Computed values

According to WC, AuNi2TiZn2 in P4mm has a D(E) averaged from about 0.2 eV below to about 0.2 eV above E_F of 0.756 states/eV per atom.
At the optB88-vdW level, zinc germanium nitride (ZnGeN2) in R-3m shows an E_f of -0.03 eV atom⁻¹.
According to HSE06@PBE, ilmenite zinc metastannate has a theoretical band-gap energy of 3.26 eV. In the lab, it shows an optical gap of 3.7 eV (at an unstated temperature, by optical absorption).
According to PBEsol, MoN4TaW2 in P3m1 (ε_[1-100] = -3.6%, uniaxial) has a theoretical band-gap energy of 0.00 eV.